formula, symmetry, case, theory, result, observed
MgPtH, P4/mmm, -, r²SCAN, shear elastic modulus 45 GPa; Young's modulus 119 GPa, -
Mg7Dy, #63, -, r²SCAN, shear elastic modulus 12 GPa; Young's modulus 32 GPa, -
Cs3AsTe3, #160, temperature: 300, HSE06, HSE06 κph(300 K) along the crystallographic c axis from the Peierls–Boltzmann equation 0.43 W/(m·K), -
Te2SeO7, Pmn21, -, r2SCAN+D4, shear elastic modulus 20 GPa; Young's modulus 49 GPa, -
ScGa3N4, P63mc, -, HSE06, E_f -0.82 eV/atom, -
TbB3O6, #29, -, r²SCAN, cell volume per atom 8.4 Å3/atom, "TbB3O6 (C2/c): volume 9.72 Å³/atom (293 K, diffraction)"
Au2AgNa3Se3, #12, -, "r2SCANh, of the electrons alone, at long wavelengths", n_max − n_min 0.532; RI 2.166, -
SnSrSe2, #166, -, "r2SCAN+rVV10, without spin-orbit coupling, averaged at 300 K", average hole effective mass 0.39 m₀, -